| Crystal | Space group | Case | Theory | Calculated band gap [eV] | observed |
|---|---|---|---|---|---|
| half-Heusler IrSbTi | - | +2.4% uniaxial strain along [110] | HSE06 | 1.63 | unstrained IrSbTi (F-43m): optical gap 2.4 eV (diffuse reflectance) |
| monoclinic BIn3N2P2 | #6 | - | PBEsol | 0.00 | - |
| MgPt6Al | P4/mmm | - | HSE03+SOC | 0.00 | - |
| zinc blende OZn | - | +2.25% shear strain between [001] and [110] | r²SCAN | 1.10 | unstrained OZn (zinc blende, F-43m): band gap 3.27 eV |
| tetragonal InPt2SrTi | #119 | - | PBEsol | 0.00 | - |
| monoclinic AgS2 | #9 | - | sX-LDA | 2.34 | - |
| tetragonal Ag3Sc2 | #139 | - | LDA | 0.00 | - |
| Ga2Te5 | I4/m | +2.4% biaxial strain in the (001) plane, other dimensions held | DD-PBE0 | 1.49 | Ga2Te5 (I4/m): smallest direct gap 1.36 eV (film, optical absorption corrected for scattering) |
| orthorhombic PdPtRhSc | #47 | - | optB88-vdW | 0.00 | - |
| cubic LuRu2 | #227 | - | HSE06 | 0.00 | LuRu2 (C14, P63/mmc): band gap 0 eV (a metal, no gap) |
| Na3VO4 | P-43m | - | DSH | 7.96 | - |
| LuNi2Si2 | I4/mmm | +2% uniaxial strain along [100] | LDA | 0.00 | - |
| monoclinic O4S2Ti3 | #12 | - | rVV10 | 1.11 | - |
| hexagonal AlGaY | #187 | on the lattice of YAlSi | HSE06 | 0.00 | - |
| orthorhombic Br4ClIIn4Rb2 | #65 | - | HSE06 | 2.56 | - |
| tetragonal B2GaInN4 | #121 | +1.6% uniaxial strain along [001], other dimensions held | LDA | 1.87 | - |
| hexagonal B4HfY | #191 | 1 + 1 superlattice | SCAN | 0.00 | - |
| rhombohedral KNS3 | #160 | - | r²SCAN | 0.00 | - |
| WInO4 | C2/m | - | PBEsol | 0.72 | - |
| wurtzite GaN | - | +2.25% shear strain between [1-100] and [11-20] | HISS | 4.16 | unstrained GaN (wurtzite, P63mc): band gap 3.45 eV (298 K) |
| monoclinic AgTe2 | #15 | - | sX-LDA | 0.00 | - |
| BaCaS2 | R-3m | on the lattice of SrCaS2 | HSE06 | 2.83 | - |
| rhombohedral InLuO6Zn3 | #160 | - | PBE0 | 3.42 | - |
| trigonal AsGaInP | #156 | +1.6% biaxial strain in the (10-10) plane, other dimensions held | r2SCANh | 0.73 | - |